Simulation summary

Within DFT-PBEsol, the ZrTiSi₄(010) surface (space group Amm2, no. 38) (7.2 Å thick layer) is found to have a work function of 4.18 eV.
Within HSE06@PBE, the (010) surface of Al4P2AsSb (space group Cm) (8.1 Å film) is found to have an electron affinity of 3.94 eV.
A 2D form of Pb₃Si₂C₃ was studied in optB88-vdW, where its density of states within about 0.4 eV of the Fermi level equals 0.216 states/eV per atom.
Within DFT-PBE, the neutral point defect V_C (next to 3 Si and 1 Ta) in TaSiC₂ (space group R3m, no. 160) (28-atom supercell, referenced to the pure elements) is found to have a formation energy of 1.50 eV.
Within DFT-PBEsol, the point defect Au_Ir in TaIrCo₂ (space group P4/mmm, no. 123) (1 of 8 replaced) (remark: doubtful: it includes the strain energy of another functional's geometry) is found to have a substitution energy of 0.96 eV.
Within DFT-PBE, the In₂TeS(100) surface (space group Pmn2₁, no. 31) (8.4 Å thick layer) (remark: doubtful: it includes the strain energy of another functional's geometry) is found to have a surface energy of 0.21 J/m2.
Within DFT (LDA), a neutral Ti vacancy (site 2 of 2) in Pb3Ti2SnO9 (space group P4mm) (30-atom cell) (remark: doubtful) is found to have a net spin moment of the cell of 0.000 μB.
Within r²SCAN+D3(BJ), the point defect Cl_O in rock-salt barium oxide (space group Fm3̄m, no. 225) (1 of 16 replaced) (remark: doubtful: the moment doesn't fit the electron count, so bands are partly filled on this k-mesh) is found to have a net spin moment of the cell of 0.598 μB and a largest spin moment on one atom of 0.007 μB.
Within DFT (LDA), the YGaPb(101̄0) surface (space group P6̄2m, no. 189) (13.3 Å thick layer) is found to have a computed band gap of 0.00 eV.
Within DFT (r2SCAN), the In₂GaAl₃As₆(100) surface (space group C2/m, no. 12) (20.4 Å thick layer) is found to have a computed band gap of 0.00 eV.
CsTlAgTiF6 (space group F-43m) was studied in DFT (r2SCAN), where its magnetic moment equals 0.10 μB/atom.
A neutral Ni vacancy in RuNiGe4 (space group R-3m) (24-atom cell, from the pure elements) was studied in PET-OMat-S (machine-learned potential), where its formation energy equals 1.20 eV.
the Si₂CGe(112̄0) surface (space group R3m, no. 160) (10.0 Å thick layer) was studied in SCAN (remark: doubtful: it includes the strain energy of another functional's geometry), where its surface energy equals 0.51 J/m2.
Within optB86b-vdW, W₂Si₃C₅ (space group R3m, no. 160) is found to have a density of states within about 0.4 eV of the Fermi level of 0.281 states/eV per atom.
A 2D form of rhombohedral boron nitride (1 monolayer) was studied in DFT-PBE, where its ionization potential equals 5.82 eV.
The (100) surface of BaCaZr2O6 (space group Imm2) (8.8 Å film) was studied in AM05, where its electron affinity equals 2.12 eV.
the KAg₂AsO₄(100) surface (space group I4̄2m, no. 121) (14.7 Å thick layer) was studied in revPBE+D3(BJ), where its computed smallest direct gap equals 0.659 eV.
Within PBE+D3(BJ), a 2D form of beta-indium monoselenide (1 monolayer) is found to have an electron affinity of 4.36 eV. As measured, InSe (layered, R3m) has an electron affinity of 4.45 eV (few layers).
Within DFT-PBEsol, the Ge₂N₂O(010) surface (space group Cmc2₁, no. 36) (11.6 Å thick layer) is found to have an electron affinity of 4.78 eV.
Within PBEsol+SOC, SnGeSi₁₀ (space group Cm, no. 8) is found to have a computed gap between filled and empty levels of 0.067 eV.
the AlB₂N₃(100) surface (space group I4̄m2, no. 119) (5.4 Å thick layer) was studied in DFT-PBEsol, where its surface energy equals 0.95 J/m2.
The neutral point defect Cu_Li in LiCuGa₂S₄ (space group I4̄2m, no. 121) (32-atom supercell) was studied in DFT (LDA), where its computed widest gap near the Fermi level equals 0.895 eV and its computed gap between filled and empty levels equals 0.895 eV.
Within DFT (r2SCAN), Sc2Au2SnGe (space group P-4m2) (remark: doubtful: the gap is so narrow that the bands may be inverted) is found to have an electron effective mass of 0.57 m_e.
Within HSE06@PBE, a 2D form of thallium(I) iodide (space group Cmcm, no. 63) (3 ML) is found to have an electron affinity of 2.76 eV. In the lab, TlI (Cmcm) shows an electron affinity of 3 eV.
Within r²SCAN+D3(BJ), a 2D form of ZrSeTe (space group P3m1, no. 156) (1 monolayer) is found to have an electron affinity of 4.90 eV.
Within PET-OMat-S (machine-learned potential), the TiTaSi₄(010) surface (space group Amm2, no. 38) (7.1 Å thick layer) is found to have a surface energy of 1.84 J/m2.
The neutral point defect V_Ge in a sheet of germanium monosulfide (32-atom supercell) was studied in DFT-PBE (remark: doubtful), where its ionization potential equals 5.18 eV.
the BAlP₂(112̄0) surface (space group R3m, no. 160) (8.8 Å thick layer) was studied in DFT-PBEsol, where its electron affinity equals 4.71 eV.
Within PET-OMat-S (machine-learned potential), a neutral La-on-Ta antisite (site 1 of 2) in LaLuTa2O8 (space group C2) (24-atom cell, from the pure elements) is found to have a formation energy of 4.38 eV.
VSnS₄ (space group P2/m, no. 10) was studied in PBE+D3(BJ), where its formation energy equals -0.66 eV/atom.
Within DFT-PBE, the (11-20) surface of CuInS2 (space group P3m1) (3.9 Å film) is found to have a mean distance to the nearest neighbour of 2.302 Å, a distance between the film's outermost nuclei of 2.501 Å and a shortest distance between two atoms of 2.235 Å.
A 2D form of SnCuO₂ (space group P4mm, no. 99) (1 monolayer) was studied in DFT (LDA) (remark: doubtful: it includes the strain energy of another functional's geometry), where its cleavage energy equals 0.43 J/m2.